First-principles data

Bi3LaO8 [Cm, #8], (100) in-plane biaxial strain of +4.5% by r2SCAN meta-GGA -> average in-plane stress (tensile positive) 7.048 GPa
InBN2 [Cm], +1% uniaxial strain along [010] by r2SCAN meta-GGA -> calculated direct gap Eg,dir 0.562 eV
ordered Zr0.25Ti0.75Si0.5Ge0.5 [Pmm2, #25], under an applied pressure of 8 GPa by DFT (PBE) -> unit-cell edge length a 3.696 Å, lattice constant b 7.588 Å, c lattice constant 4.366 Å, mass per unit volume 5.915 g cm⁻³, avg. NN distance rNN 2.626 Å, min. Zr–1NN distance 2.706 Å
Ga3CoSr2 [P6_3/mmc, #194] by DFT (PBE) -> unit-cell edge length a 5.912 Å, c lattice constant 8.628 Å
CuLaSrO4 [Cmmm, #65], (001) in-plane biaxial strain of -2.4% by DFT (PBEsol) -> density of electronic states g(E) within roughly 0.4 eV on either side of the Fermi level 0.239 states/eV per atom, E_strain 12.20 meV atom⁻¹
Pt2ThSi2 [P4/nmm, #129], (001) in-plane biaxial strain of -1% by r2SCAN meta-GGA -> density of electronic states g(E) within roughly 0.2 eV on either side of the Fermi level 0.307 states/eV per atom, E_strain 2.547 meV atom⁻¹, average in-plane stress (tensile positive) -2.415 GPa
SnPbSi [C2/m], on the lattice of SnGeSi by LAK -> density of electronic states g(E) within roughly 0.2 eV on either side of the Fermi level 0.511 states/eV per atom
Fe2BaPAs [I4mm, #107], +2.4% [110] uniaxial strain by LAK -> density of electronic states g(E) within roughly 0.2 eV on either side of the Fermi level 0.555 states/eV per atom
ordered CuIn0.5Ga0.5O2 [P-3m1, #164] by DFT (PBE) -> unit-cell edge length a 3.190 Å, c lattice constant 11.68 Å, mass per unit volume 6.064 g cm⁻³, avg. NN distance rNN 1.927 Å, min. O–1NN distance 1.861 Å, longest O–neighbour distance in the first coordination sphere 2.078 Å
SnO2 [P3_121, #152] by DFT (PBEsol) -> cell volume per atom 16.4 Å³/atom; vs experiment: SnO2 (P42/mnm): volume 11.91 Å³/atom (diffraction)
AlBN2 [Pmc2_1, #26], +3% [100] uniaxial strain by r2SCAN meta-GGA (remark: doubtful) -> directionally averaged hole effective mass (harmonic mean) 1.090 m_0
C15 Laves phase Pt2Ba by r2SCAN meta-GGA -> cell volume per atom 21.6 Å³/atom
Ta2LuYO8 [P2, #3], (001) in-plane biaxial strain of +3% by MACE-MPA-0 (machine-learned potential) -> E_strain 12.20 meV atom⁻¹, average in-plane stress (tensile positive) 5.372 GPa
In5P2As3 [Imm2], +1% biaxial strain in the (010) plane by DFT (PBE) (remark: without LO-TO splitting) -> highest optical phonon frequency at Γ 298 cm-1
FeLiH4 [Cmmm, #65] by LAK (remark: doubtful: it includes the strain energy of another functional's geometry) -> formation enthalpy 0.10 eV per atom
CsCl-type InLa [Pm-3m] by rev-vdW-DF2 -> cell volume per atom 30.3 Å³/atom